Within LDA, 3R-tantalum disulfide (R3m) is found to have a cell volume per atom of 18.1 Å^3/atom. As measured, TaS2 (Fmm2) has a volume of 35.06 Å³/atom (diffraction).
rhombohedral CoNi4Si10 (R-3m) (uniaxial strain ∥ [0001]: +0.75%) was studied in GGA-PBE, where its strain averaged over the two transverse directions equals -0.174 %.